{"compound": "HfTa2VC3", "space_group": "R3m", "system": "+1% biaxial strain in the (0001) plane", "method": "MACE-MPA-0 (machine-learned potential)", "volume [Å³ per atom]": 12.2}
{"compound": "La2Sc2HfZrPt4", "space_group": "#21", "method": "OFR2", "formation energy [eV per atom]": -1.00}
{"compound": "Fe3InSn2", "space_group": "#191", "method": "WC", "remark": "not the ground state", "volume [Å³ per atom]": 17.3}
{"compound": "ScAg5", "space_group": "C2/m", "method": "HSEsol", "density of states within about 0.2 eV of the Fermi level [states/eV per atom]": 0.369}
{"compound": "C6H28N6S6Ge2", "space_group": "#2", "method": "MACE-MPA-0 (machine-learned potential)", "remark": "without LO-TO splitting", "highest zone-center phonon frequency [cm⁻¹]": 3265}
{"compound": "Ta3Os", "space_group": "Pm-3n", "method": "MS2", "density of states within about 0.2 eV of the Fermi level [states/eV per atom]": 0.583}
{"compound": "Na3GaI4", "space_group": "#139", "system": "-1.5% uniaxial strain along [110]", "method": "DFT-PBEsol", "volume [Å³ per atom]": 32.8}
{"compound": "Ti2NbCu3", "space_group": "#38", "method": "DFT-PBEsol", "formation energy [eV per atom]": 0.09}
{"compound": "YScOS2", "space_group": "#129", "method": "MS0", "formation energy [eV per atom]": -2.69}
{"compound": "Hf2FeSi", "space_group": "#119", "method": "r2SCAN+rVV10", "density of states within about 0.2 eV of the Fermi level [states/eV per atom]": 0.733}
{"compound": "Hf2OF5", "space_group": "#71", "method": "DFT-PBEsol", "reflectance at 589 nm [%]": 0.510, "refractive index at 589 nm": 0.921, "extinction coefficient at 589 nm": 0.113, "refractive index at 193 nm": 1.751, "extinction coefficient at 193 nm": 0.391}
{"compound": "PS3F", "space_group": "#7", "system": "+2.4% biaxial strain in the (100) plane", "method": "HSE06+D3", "theoretical smallest direct gap [eV]": 3.462, "hole mass (harmonic mean over directions) [m_e]": 1.417}
{"compound": "Cd2OSe", "space_group": "#122", "system": "at 2 GPa", "method": "DFT-HSE06", "volume [Å³ per atom]": 21.2}
{"compound": "Sc4GeTe3", "space_group": "#221", "method": "MACE-MPA-0 (machine-learned potential)", "longitudinal speed of sound in a polycrystal [km/s]": 4.560, "transverse speed of sound in a polycrystal [km/s]": 2.651, "elastic Debye temperature [K]": 301.8}
{"compound": "Au4ZnCdO8", "space_group": "#216", "method": "SevenNet-l3i5 (machine-learned potential)", "volume [Å³ per atom]": 14.2}
{"compound": "In2Ga3P4As", "space_group": "#8", "system": "at 6 GPa", "method": "vdW-DF-cx", "hole mass (harmonic mean over directions) [m_e]": 0.198}
{"compound": "Ba2ZnBi2", "space_group": "#72", "system": "+1.2% uniaxial strain along [010]", "method": "MACE-MPA-0 (machine-learned potential)", "energy relative to the unstrained cell [meV/atom]": 0.851, "uniaxial stress, positive in tension [GPa]": 0.581}
{"compound": "Li2TaBiSe6", "space_group": "#148", "method": "PET-OMat-S (machine-learned potential)", "remark": "without LO-TO splitting", "highest zone-center phonon frequency [cm⁻¹]": 290}
{"compound": "MnSe", "space_group": "#194", "method": "DFT (LDA)", "remark": "not the ground state", "longitudinal speed of sound in a polycrystal [km/s]": 4.012, "transverse speed of sound in a polycrystal [km/s]": 2.382, "elastic Debye temperature [K]": 305.2, "experiment": "MnSe (cubic, Fm-3m): Debye temperature = 360 K"}
{"compound": "Hf2Zr3N4", "space_group": "#164", "system": "at 12 GPa", "method": "DFT (LDA)", "remark": "doubtful", "density of states within about 0.2 eV of the Fermi level [states/eV per atom]": 0.435}
{"compound": "SrPdGa", "space_group": "P-62m", "method": "DFT-r2SCAN", "lowest optical phonon at the zone centre (negative if imaginary) [cm⁻¹]": 32.36}
{"compound": "L10 NiFe", "space_group": "P4/mmm", "system": "+3.38% shear strain between [100] and [001]", "method": "DFT-PBEsol", "mean distance to the nearest neighbour [Å]": 2.453, "shortest distance from Ni to its first shell of neighbours [Å]": 2.453, "longest distance from Ni to its first shell of neighbours [Å]": 2.513}
{"compound": "HgMoO4", "space_group": "P2/c", "method": "TPSS", "volume [Å³ per atom]": 13.4, "experiment": "HgMoO4 (C2/c): volume = 13.58 Å³/atom (diffraction)"}
{"compound": "TaOF2", "space_group": "#123", "method": "MACE-MPA-0 (machine-learned potential)", "bulk modulus [GPa]": 114}